First-principles data

Within GGA-PBE, ordered W0.75Mo0.25 in Pm-3m is found to have an average DOS within approximately ±0.2 eV of the Fermi level of 1.309 states/eV per atom and an average vF of 4.132 10⁵ m/s.
hcp Mg in P63/mmc (-3% biaxial strain in the (0001) plane) was studied in MEAM (force field), where its E_strain equals 11.12 meV atom⁻¹ and its average of the two in-plane principal stresses (tension taken as positive) equals -2.749 GPa.
bcc Sr was studied in PET-OMAD-S (machine-learned potential), where its VRH Poisson's ratio equals 0.218. Experimentally, Sr (Fm-3m) has a Poisson's ratio of 0.284.
IK in Fm-3m (external pressure of 1 GPa) was studied in GGA-PBEsol, where its bulk modulus K equals 17 GPa. When IK (Fm-3m) at ambient pressure is measured, the bulk modulus is 12.2 GPa.
LuPd2Si2 in I4/mmm was studied in PET-OMAD-S (machine-learned potential) (remark: without LO-TO splitting), where its highest-frequency Γ mode without LO–TO splitting equals 475 cm⁻¹.
HfBe in Cmmm was studied in PET-OMAD-S (machine-learned potential), where its bulk modulus K equals 128 GPa.
Within rSCAN, wurtzite BP (-3.6% (11-20) biaxial strain, out-of-plane dimension fixed) is found to have an E_strain of 48.67 meV atom⁻¹ and an average of the two in-plane principal stresses (tension taken as positive) of -19.94 GPa.
Within SCAN, ordered Sn0.5Si0.5O2 in I4_1md is found to have an electron effective mass of 0.30 m_0.
Within GGA-PBEsol, BeHfSi in P6_3/mmc is found to have a cell parameter a of 3.688 Å, a cell parameter along the c axis of 7.032 Å, a density of 8.645 g/cm^3 and a ⟨dNN⟩ of 2.340 Å.
Within PW91, ZnSe in Fm-3m is found to have a formation energy of -0.42 eV per atom. In the lab, ZnSe (F-43m) shows a formation enthalpy of -39.9 kcal/mol, or -0.865 eV/atom.
3R-CaSi2 in R-3m (+2.4% uniaxial strain along [11-20]) was studied in GGA-PBEsol, where its theoretical band gap Eg equals 0.00 eV. Measurements on unstrained CaSi2 (3-layer polytype, R-3m) find a band gap of 0 eV (metallic, no gap).
rock-salt CaSe in Fm-3m was studied in GW (G0W0 from LDA), where its theoretical direct band gap equals 4.435 eV. In the lab, it shows a smallest direct gap of 4.9 eV (at an unstated temperature).
IrRh in P4/mmm was studied in LDA, where its bulk modulus K equals 365 GPa.
zinc-blende InP in F-43m was studied in PBEsol on HSE06 bands + spin-orbit coupling, where its electron mobility (directional average, 300 K) equals 3700 cm²/(V s), its electron mobility (strain-plane average, 300 K) equals 3700 cm²/(V s), its out-of-plane electron mobility at 300 K under in-plane strain equals 3700 cm²/(V s), its hole mobility μh at 300 K (averaged over directions) equals 167.0 cm²/(V s), its 300 K average hole mobility in the plane of the applied strain equals 167.0 cm²/(V s) and its hole mobility μh normal to the plane of strain at 300 K equals 167.0 cm²/(V s). When it is measured, the electron mobility is 4700 cm²/(V s) (300 K, Hall mobility, highest experimental value) and the hole mobility is 0.015 m²/(V s), or 150 cm²/(V s) (zincblende, 298 K).
AlCuIr2 in P3m1 was studied in GGA-PBEsol, where its elastic constant C13 equals 134.0 GPa, its elastic constant C33 equals 441.3 GPa, its elastic constant C44 equals 91.62 GPa, its orientationally averaged unscreened plasma frequency equals 4.851 eV, its in-plane Drude plasma frequency equals 5.320 eV and its intraband plasma energy for polarisation parallel to the c axis equals 3.741 eV.
3R-AlCuO2 ((0001)-plane biaxial strain: -1%) was studied in GGA-PBEsol (remark: doubtful), where its c-axis κ_lat at 300 K equals 78.52 W m-1 K-1. In experiments on unstrained AlCuO2 (delafossite, R-3m), the thermal conductivity is 3.5 W/(m K) (298 K).